| compound | space group | system | method | remark | result | lab value |
|---|---|---|---|---|---|---|
| MnFe2Co | P4mm | - | MACE-MPA-0 (machine-learned potential) | - | lowest optical phonon frequency at Γ (imaginary shown as negative) 167.5 cm^-1 | - |
| (0 0 1) rock-salt tantalum monocarbide surface | Fm-3m | 13.3-Å-thick slab | DFT (r2SCAN) | - | work function Φ 3.51 eV | work function 4.3 eV ((001) face, experiment quoted from Aizawa) |
| (1 0 0) C54 titanium disilicide surface | - | 6.0-Å-thick slab | DFT (r2SCAN) | - | work function Φ 4.02 eV | TiSi2 (Fddd): work function 3.95 eV |
| Cd5 S2 Se4 Zn1 | P3m1 | neutral selenium antisite on the sulfur site (site 2 of 2), 36 atoms per supercell, pure elements as reference | DFT (r2SCAN) | - | formation enthalpy 0.10 eV | - |
| boron antimonide | - | 2D slab | RPBE | - | ionization energy 4.33 eV | - |
| Ga1 In3 Se3 Te1 | P3m1 | - | PBE+D3(BJ) | - | bulk elastic modulus 28 GPa | - |
| Pt4 S7 Se1 | - | bromine atom occupying a sulfur lattice site (site 1 of 3) in a sheet, site fraction 1/21 | DFT (PBEsol) | doubtful: the moment doesn't fit the electron count, so bands are partly filled on this k-mesh | net magnetic moment of the simulation cell (spin only) 0.500 μB; largest on-site spin moment 0.046 μB | - |
| Br1 Cl1 Cs2 I4 Sn1 | I4mm | - | DFT (PBEsol) | - | mean atomic volume 40.2 A^3/atom | - |
| (1 1 0) Al3 Co1 Ti2 surface | P4mm | 8.2-Å-thick slab | DFT (r2SCAN) | doubtful: it includes the strain energy of another functional's geometry | specific surface energy 1.73 J/m² | - |
| Al1 As2 Ga2 In3 P4 | Cm | - | PBE0@PBE | - | computed E_gap 2.12 eV | - |
| Al2 N1 P1 | P3m1 | - | hybrid DFT (HSE06) | - | computed direct gap E_g,dir 0.280 eV | - |
| Al2 Ga2 O8 Si1 | C2/m | - | DFT (PBE) | - | polycrystalline shear wave velocity 4.717 km/s; Debye temperature (elastic) 719.7 K | - |
| Sc2AlInSi4O14 | C2 | - | DFT (r2SCAN) | - | formation energy per atom -3.06 eV/atom | - |
| Ge1 S4 Sb2 | - | neutral sulfur antisite on the antimony site (site 2 of 2) in a sheet, 28-atom simulation cell | DFT-LDA | doubtful | work function Φ 6.05 eV | - |
| Al2 As2 Ga1 P1 | Imm2 | - | AM05 | - | computed E_gap 1.51 eV | - |
| Ba4 Cl7 I1 | Pm | - | DFT-LDA | - | ε_s 9.8 | - |
| Hf1 O8 Zr3 | Amm2 | neutral vacant oxygen site (site 4 of 6), 24-atom simulation cell | HSE06@PBE | - | computed largest E_g near the Fermi energy 3.849 eV; computed highest occupied to lowest unoccupied eigenvalue gap 1.995 eV | - |
| cinnabar-type cadmium(II) telluride | - | - | DFT (PBEsol) | doubtful: it includes the strain energy of another functional's geometry | formation energy per atom -0.24 eV/atom | CdTe (F-43m): formation enthalpy -92.5 kJ/mol (single crystal, 298 K) |
| (1 1 0) B1 indium(III) nitride surface | - | 21.4-Å-thick slab | DFT (r2SCAN) | - | DOS within ~0.2 eV of E_F 0.066 states/eV per atom | - |
| Ge1 N4 Si1 Sn1 | Pm | neutral vacant germanium site (site 1 of 2), 28-atom simulation cell | DFT (PBEsol) | - | average outward movement of the atoms coordinating the defect site 0.164 Å; largest displacement of a host atom 0.401 Å | - |
| (11-20) Al3 As2 P1 surface | P3m1 | 4.0-Å-thick slab | PBE+D3 | - | computed E_gap 2.04 eV | - |
| Na4SiGeS5O | Cm | - | SevenNet-l3i5 (machine-learned potential) | - | bulk elastic modulus 27 GPa | - |
| PtPd3Ge2Si2 | Pm | - | DFT (r2SCAN) | - | formation energy per atom -0.49 eV/atom | - |
| Co2Ni3 | Immm | (001) surface, 6.1 Å film | DFT (PBEsol) | - | work function Φ 4.43 eV | - |